Formula & Space group & Case & Functional & Remark & Result & experiment \\
\hline
half-Heusler niobium iron antimonide & - & - & GW (G0W0@PBE) & - & calculated energy band gap 0.31 eV & band gap 0.41 eV (room-temperature FTIR reflectance) \\
AlGaO6Sc2 & P-6m2, no. 187 & - & SevenNet-l3i5 (machine-learned potential) & without LO-TO splitting & ω_max(Γ) 686 cm-1 & - \\
CdCl4Ni & C2/m, no. 12 & - & DFT-LDA & - & formation enthalpy -1.08 eV per atom & - \\
AsGa2Sb & Pmn21, no. 31 & - & PBEsol+D3(BJ) & doubtful: the gap is so narrow that the bands may be crossed or inverted & calculated Eg (direct) 0.144 eV & GaAs0.5Sb0.5 (alloy, F-43m): band gap 0.81 eV \\
HfSn3O8 & C2/m & on the lattice of HfTi3O8 & DFT (PBE) & without LO-TO splitting & ω_max(Γ) 834 cm-1 & - \\
wurtzite indium monoantimonide & - & - & WC & - & K0 43 GPa & InSb (zincblende, F-43m): bulk modulus 47 GPa \\
NiAs-type chromium monoantimonide & - & spins ferromagnetic & DFT (PBE) & - & density of states within about 0.4 eV of the Fermi energy 0.531 states/eV per atom; spin polarisation of the electronic states near the Fermi level 30.06 %; maximum local spin moment 2.966 μB & CrSb (P63/mmc): ordered moment 3.2 μB (for Cr, give or take 0.4, at 25 K, by polarised neutron diffraction, on a single crystal) \\
MgMn2Se3 & Cmcm, no. 63 & +3% biaxial strain in the (001) plane, other dimensions held & DFT (PBEsol) & - & maximum local spin moment 4.598 μB & - \\
HgZnS2 & P3m1 & - & PET-OMat-S (machine-learned potential) & - & elastic constant C44 22.30 GPa; Poisson's ratio (Hill) 0.321; longitudinal acoustic velocity (polycrystalline average) 3.902 km s⁻¹; shear sound speed (polycrystalline) 2.003 km s⁻¹; Debye temperature (elastic) 233.5 K & - \\
MgSe2Zn & P3m1, no. 156 & - & SevenNet-0 (machine-learned potential) & - & K0 50 GPa & - \\
O8ScTa2Y & P2, no. 3 & -0.8% biaxial strain in the (001) plane & DFT (PBE) & - & calculated energy band gap 4.27 eV & - \\
Bi2CoGeO6 & R3, no. 146 & -0.75% biaxial strain in the (0001) plane & DFT (PBE) & - & density of states within about 0.2 eV of the Fermi energy 0.601 states/eV per atom; spin polarisation of the electronic states near the Fermi level -99.99 %; maximum local spin moment 2.484 μB & - \\
Cd3Te4Zn & P3m1, no. 156 & - & Stillinger-Weber (force field) & - & K0 46 GPa & - \\
CoRuSi4 & R-3m, no. 166 & at 6 GPa & PET-OMat-S (machine-learned potential) & - & atomic volume 13.6 Å^3/atom & - \\
HfN4V3 & Cmmm, no. 65 & on the lattice of HfTi3N4 & vdW-DF-C09 & doubtful & net magnetic moment μ 0.17 μB per atom & - \\
CoGa2Ru & Fm-3m, no. 225 & - & DFT (PBEsol) & - & Poisson's ratio (Hill) 0.302; longitudinal acoustic velocity (polycrystalline average) 5.877 km s⁻¹; shear sound speed (polycrystalline) 3.128 km s⁻¹; Debye temperature (elastic) 448.4 K & - \\